crystal & symmetry & system & theory & remark & result & experiment \\
\hline
ordered Si0.5Sn0.5 & P63mc, no. 186 & +1% (0001) biaxial strain & DFT (LDA) & without LO-TO splitting & highest-frequency Γ mode without LO–TO splitting 345 cm-1 & - \\
GaAlO3 & R3c, no. 161 & -1% (0001) biaxial strain & DFT-r2SCAN & - & hole effective mass (harmonic mean over directions) 1.461 m₀ & - \\
Pb3Sn2ZnS6 & P4mm, no. 99 & under an applied pressure of 0.5 GPa & HSEsol & - & theoretical minimum direct band gap 0.535 eV & - \\
InGa4AlP6 & Cm & +0.5% biaxial strain in the (100) plane & DFT-PBEsol & - & hole effective mass (harmonic mean over directions) 0.272 m₀; E_strain 0.483 meV/atom; mean biaxial stress (tension positive) 0.836 GPa & - \\
6H-ZnS & - & P63mc starting geometry (form 2) & PBE+D4 & doubtful: it includes the strain energy of another functional's geometry & E − E(P63mc, form 1) -0.38 meV/atom & - \\
rock-salt PbSe & Fm-3m & - & PET-MAD-S 1.6 (machine-learned potential) & - & Voigt–Reuss–Hill shear modulus 22.01 GPa; polycrystalline Young's modulus (Hill) 57.19 GPa; single-crystal elastic constant C11 111.6 GPa; single-crystal elastic constant C12 15.48 GPa; single-crystal elastic constant C44 12.24 GPa; Poisson's ratio ν_H in the Hill approximation 0.299 & shear modulus 25.3 GPa (300 K, from measured sound speeds, ultrasonic pulse-echo), Young's modulus 65.2 GPa (rock salt, ultrasonic sound velocity), C11 123.7 GPa (rock salt, 298 K), C12 19 GPa (cubic), C44 16.42 GPa (rock salt, 195.8 K), Poisson's ratio 0.28 \\
BaLa2TiO6 & R32, no. 155 & under an applied pressure of 4 GPa & PW91 & - & volume per atom 17.2 Å³/atom & - \\
rutile HfO2 & P42/mnm & - & PW91 & - & formation energy -3.64 eV per atom & HfO2 (phase not stated): formation enthalpy -1118 kJ/mol (298 K) \\
CdSn2O3 & C2/m & -2.4% uniaxial strain along [010] & DFT-PBE & - & theoretical minimum direct band gap 1.669 eV & - \\
ordered Sn0.5Si0.5O2 & Cmmm, no. 65 & (010) biaxial strain, ε_∥ = +1.5%, ε_⊥ = 0 & DFT-PBEsol & without LO-TO splitting & highest-frequency Γ mode without LO–TO splitting 794 cm-1 & - \\
MgVF5 & C2/c, no. 15 & - & PBE+U & - & a 8.632 Å; b lattice parameter 6.196 Å; unit-cell parameter c 7.585 Å; conventional-cell β 116.7 degrees & - \\
CsKFe4As4 & Cmmm & - & DFT-PBE & - & net spin moment 0.31 μB/atom & - \\
CoNi3Si8 & Pm-3m & - & DFT-PBEsol & - & a 5.356 Å; density 4.969 g/cm3; average distance from each atom to its closest neighbor 2.308 Å & - \\
Ta2NbN3 & Imm2, no. 44 & Imm2-ordered, unlike-pair fraction 42% & DFT-PBEsol & - & formation energy -1.37 eV per atom & - \\
NaZn2Ge2 & I4/mmm, no. 139 & +1% uniaxial strain parallel to [001] & DFT-PBEsol & without LO-TO splitting & highest-frequency Γ mode without LO–TO splitting 246 cm-1 & - \\
Pb3S2Se & P-3m1, no. 164 & - & PET-OMat-S (machine-learned potential) & - & incompressibility 47 GPa & - \\
Ba2BiTaO6 & Amm2, no. 38 & - & DFT-r2SCAN & - & density 7.481 g/cm3; average distance from each atom to its closest neighbor 2.141 Å; a 8.312 Å; b lattice parameter 6.339 Å; unit-cell parameter c 6.408 Å; mean Ba-site bond distance (CN = 3) 2.767 Å & - \\
Ni3Cu3Al2 & R-3m, no. 166 & using the Ni3Cu3Sn2 cell parameters & DFT-PBE & - & average DOS within approximately ±0.2 eV of the Fermi level 0.566 states/eV per atom & - \\
CoCu3 & Cmmm & - & MS2 & - & average DOS within approximately ±0.2 eV of the Fermi level 0.398 states/eV per atom; mean magnitude of the group velocity on the Fermi surface 5.321 10⁵ m/s; spin polarization near the Fermi level -26.22 %; largest local spin magnetic moment μ_spin 1.808 Bohr magnetons & - \\
anatase-type SnO2 & - & - & revTPSS & - & volume per atom 13.9 Å³/atom & SnO2 (P42/mnm): volume 11.92 Å³/atom (diffraction) \\
LaCrZnAl3 & Pmma, no. 51 & - & DFT-PBE & - & volume per atom 19.2 Å³/atom & - \\
Pb2SnNbO6 & P4/mmm & at 15 GPa & DFT-r2SCAN & - & average DOS within approximately ±0.2 eV of the Fermi level 0.401 states/eV per atom & - \\
SbGaAs2 & R3m, no. 160 & - & DFT-PBE & - & density 4.711 g/cm3; average distance from each atom to its closest neighbor 2.569 Å; a 4.018 Å; unit-cell parameter c 25.81 Å; mean Sb-site bond distance (CN = 4) 2.988 Å & - \\
PbSiGe2 & P1, no. 1 & P1-ordered, unlike-pair fraction 58% & DFT-r2SCAN & - & volume per atom 26.0 Å³/atom & - \\